## TaZrC (space group C2/m)
SG4 results
density of states within about 0.2 eV of the Fermi energy: 0.708 states/eV per atom

## Al$_2$Cu$_3$Ag (space group P3m1)
GGA-PBEsol results
lowest optical-branch frequency at the BZ center (negative for an imaginary mode): 52.15 cm-1

## hexagonal close-packed aluminium, Nb at a substitutional site, dopant: Nb, 2.08%
GGA-PBEsol results
remark: doubtful: the k-mesh, or the interpolation on it, may be too coarse
density of states within about 0.4 eV of the Fermi energy: 0.414 states/eV per atom

## Al$_4$Y$_5$La (space group P4/mmm), neutral Al vacancy (site 1 of 2), 40 atoms per supercell
HSE06 results
density of states within about 0.4 eV of the Fermi energy: 0.554 states/eV per atom

## CoPtO$_2$ delafossite
r2SCAN+rVV10 results
density of states within about 0.4 eV of the Fermi energy: 0.148 states/eV per atom

## Ge$_4$Si (space group I4$_1$/amd)
r²SCAN results
calculated bandgap: 0.63 eV
expt.: Ge0.8Si0.2 (diamond, random alloy, Fd-3m): band gap 0.85 eV (300 K)

## BeCN2 (space group I-4m2), (100) surface, 5.9 Å film
HSE06 results
conduction band minimum below the vacuum level: 1.30 eV

## Cs5AgO2Te (space group P4/mmm), neutral Ag vacancy, 36-atom cell, from the pure elements
SevenNet-0 (machine-learned potential) results
formation energy E$_f$: 1.70 eV

## Nb$_2$TaSe$_6$H$_3$ (space group Cm)
PET-MAD-S 1.6+D3(BJ) (machine-learned potential) results
E$_{form}$: -0.82 eV/atom

## Pd$_6$MnV$_2$ (space group C2/m)
vdW-DF-C09 results
remark: doubtful: it includes the strain energy of another functional's geometry
E$_{form}$: -0.18 eV/atom

## W2TiMoSi4 (space group Pmm2, No. 25), V(Ti)^{×} (next to 6 Si, 2 Ti and 4 W), 32-site supercell, all Δμ = 0 relative to the elemental phases
vdW-DF-cx results
remark: doubtful: it includes the strain energy of another functional's geometry
formation energy E$_f$: 2.35 eV

## AuPt$_5$ (space group P4/mmm), (110) facet, t$_{film}$ = 5.9 Å
HSE06 results
remark: doubtful
density of states within about 0.2 eV of the Fermi energy: 0.787 states/eV per atom